First-principles data

Within PET-OMAD-S (machine-learned potential), ordered AlP0.875As0.125 (R3m) (-0.75% biaxial strain in the (0001) plane) is found to have a mean atomic volume of 20.5 Å³/atom.
Within r2SCAN, Sr3Ir2O7 (Ccce) (-1% uniaxial strain along [100]) is found to have a mean atomic volume of 13.2 Å³/atom.
Ca2VSeO6 (I4/m) was studied in PBE+U, where its mean atomic volume equals 11.9 Å³/atom.
Within LDA, NiSi2 (Fm-3m) (-0.8% biaxial strain in the (110) plane) is found to have a mean atomic volume of 12.7 Å³/atom. Experimentally, unstrained NiSi2 (Fm-3m) has a volume of 13.17 Å³/atom (diffraction).
Fe3Co3Si2 (R3m) (-0.5% biaxial strain in the (0001) plane) was studied in LDA, where its mean atomic volume equals 10.3 Å³/atom.
Within PBE, TaSiC2 (P3m1) is found to have a mean atomic volume of 12.5 Å³/atom.
SrCaHf2O6 (P4/mmm) was studied in LDA, where its mean atomic volume equals 13.1 Å³/atom.
Within r²SCAN+rVV10, SiGe2C (P3m1) is found to have a mean atomic volume of 16.1 Å³/atom.
SiGe5N8 (R-3m) was studied in MACE-MPA-0 (machine-learned potential), where its mean atomic volume equals 9.9 Å³/atom.
21R-SiC (R3m) (+1.5% biaxial strain in the (11-20) plane) was studied in PET-OMAD-S+D3(BJ) (machine-learned potential), where its mean atomic volume equals 10.4 Å³/atom. In experiments on unstrained SiC (P3m1), the volume is 10.33 Å³/atom (diffraction).
CuAu-type NaBi was studied in r2SCAN, where its mean atomic volume equals 28.3 Å³/atom.
Ge-IV was studied in PBEsol, where its mean atomic volume equals 21.0 Å³/atom. Experimentally, Ge (Fd-3m) has a volume of 22.63 Å³/atom (diffraction).
InGaAlN3 (P3m1) (at 6 GPa) was studied in PBE, where its mean atomic volume equals 12.3 Å³/atom.
Within LDA, ordered Cd0.5Zn0.5S (P3m1) is found to have a mean atomic volume of 21.4 Å³/atom.
Within MACE-MPA-0 (machine-learned potential), Pd2HgNiO4 (C2/m) is found to have a mean atomic volume of 14.2 Å³/atom.
ordered Sn0.5Ge0.5 (P3m1) (-2% biaxial strain in the (0001) plane) was studied in PET-OMAD-S (machine-learned potential), where its mean atomic volume equals 27.9 Å³/atom.
Sr2RuTiO6 (P4/mmm) (at 8 GPa) was studied in LAK (remark: doubtful), where its mean atomic volume equals 11.9 Å³/atom.
Y2ScAsN4 (Pmm2) was studied in PBE, where its mean atomic volume equals 15.6 Å³/atom.
Within vdW-DF-cx, ordered In0.5Ga0.5Te (P6_3mc) is found to have a mean atomic volume of 32.5 Å³/atom.
TiWPtCu (P4mm) was studied in PET-OMat-S (machine-learned potential), where its mean atomic volume equals 14.9 Å³/atom.
Within PBE, PtNi3Al4 (Pm) is found to have a mean atomic volume of 13.1 Å³/atom.
Within WC, Ru3Ni (P-6m2) is found to have a mean atomic volume of 12.8 Å³/atom.
SnGe2SiO8 (C2/m) (-3% biaxial strain in the (001) plane) was studied in rigid-ion Morse (force field), where its mean atomic volume equals 9.4 Å³/atom.
Within PBEsol, MnSe (R-3m) (+2% biaxial strain in the (11-20) plane) is found to have a mean atomic volume of 19.0 Å³/atom. Experimentally, unstrained MnSe (P63mc) has a volume of 24.70 Å³/atom (diffraction).
ordered Cd0.5Hg0.5Te (P3m1) was studied in PET-MAD-S 1.6 (machine-learned potential), where its mean atomic volume equals 35.4 Å³/atom.
Within PBE, MnFe10Cu4Ge5 (R-3m) is found to have a mean atomic volume of 12.0 Å³/atom.
Within PET-OMAD-S (machine-learned potential), Na4SnS4 (P-42_1c) (+2% uniaxial strain along [110]) is found to have a mean atomic volume of 23.7 Å³/atom.
Within SevenNet-l3i5 (machine-learned potential), BaPbTi2O6 (P4/mmm) is found to have a mean atomic volume of 12.8 Å³/atom.
Zr2CN (Pnma) was studied in PET-MAD-S 1.6 (machine-learned potential), where its mean atomic volume equals 12.6 Å³/atom.
ZrTi3Si3Ge (Pm) (+0.75% biaxial strain in the (010) plane) was studied in PET-OMAD-S (machine-learned potential), where its mean atomic volume equals 15.7 Å³/atom.
ordered BeI1.25Br0.75 (P1) (-1% biaxial strain in the (001) plane) was studied in PBE+D3(BJ), where its mean atomic volume equals 30.7 Å³/atom.
Within PET-OMat-S (machine-learned potential), In2Ga5P7 (R3m) (-0.75% biaxial strain in the (0001) plane) is found to have a mean atomic volume of 22.2 Å³/atom.